Simulation summary

Calculations on tetragonal Zr5Zn2Al (I4/mmm, No. 139) with DFT (r2SCAN) yield a ΔEf of -0.30 eV atom⁻¹.
With r2SCAN+SOC, we obtain for orthorhombic Ti3MoGa2 (Cmmm, No. 65) a ΔEf of -0.50 eV atom⁻¹.
Calculations on Mg2ZnS2Se (I4mm) with DFT (PBEsol) yield a hole effective mass (harmonic mean over directions) of 0.551 mₑ and a median optical excitation energy of 5.421 eV.
With DFT-LDA, we obtain for orthorhombic IrCo2PtSi4 (Pmmm, No. 47) (at the lattice parameters of IrCo2NiSi4) a density of states within about 0.2 eV of the Fermi energy of 0.693 states/eV per atom and a max. atomic spin moment ms of 0.000 μ_B.
With DFT (r2SCAN), we obtain for tetragonal Co2PdFe4 (I4mm, No. 107) ((110)-plane biaxial strain: -0.8%) a volume of 12.0 Å³/atom.
With mBEEF, we obtain for monoclinic SiH2F2 (C2/c, No. 15) (remark: doubtful: it includes the strain energy of another functional's geometry) a ΔEf of -1.67 eV atom⁻¹.
In the lab, NaNbO3 (Pbcm) shows a volume of 11.89 Å³/atom (diffraction). With DFT (r2SCAN), we obtain for tetragonal NaNbO3 (P4mm, No. 99) a volume of 12.4 Å³/atom.
Calculations on orthorhombic Sc4CoNi3 (Pmm2, No. 25) with MACE-MPA-0 (machine-learned potential) yield a volume of 16.6 Å³/atom.
Calculations on orthorhombic BaPbMnO4 (Fmm2, No. 42) (at the lattice parameters of BaCaMnO4) with HLE16 yield a max. atomic spin moment ms of 3.311 μ_B.
Calculations on tetragonal Sr2Pt4AgAs3 (P-4m2, No. 115) (at the lattice parameters of Sr2Pt4AgSb3) with DFT (r2SCAN) (remark: doubtful) yield a density of states within about 0.2 eV of the Fermi energy of 0.533 states/eV per atom.
Calculations on tetragonal WRu3CoSi5 (P4mm, No. 99) ((001)-plane biaxial strain: +1.2%) with HSE12s yield a volume of 12.2 Å³/atom.
Calculations on triclinic BiNbO4 ((010)-plane biaxial strain: -1%) with PET-OMat-S (machine-learned potential) yield a strain energy Es of 1.494 meV/atom and a mean biaxial stress (tension positive) of -1.690 GPa.
In experiments on SbO2IF8 (P21/c) at ambient pressure, the volume is 14.60 Å³/atom (diffraction). Calculations on monoclinic SbO2IF8 (P2_1/c, No. 14) (at 2 GPa) with PET-MAD-S 1.6+D3(BJ) (machine-learned potential) yield a volume of 12.4 Å³/atom.
Calculations on monoclinic In3Al2P2N2As (Pm, No. 6) (+3% uniaxial deformation along [001]) with DFT (r2SCAN) yield a maximum distance from Al to its first-shell neighbors of 2.483 Å and a mean strain normal to the load axis of -0.744 %.
Calculations on tetragonal ordered Ge0.75Sn0.25Se0.5Te0.5 (P4mm, No. 99) with DFT (r2SCAN) yield a hole effective mass (harmonic mean over directions) of 0.058 mₑ.
Calculations on orthorhombic MnNi3Te2Se2 (Cmm2, No. 35) with DFT (r2SCAN) yield a Debye temperature from elastic constants of 240.4 K.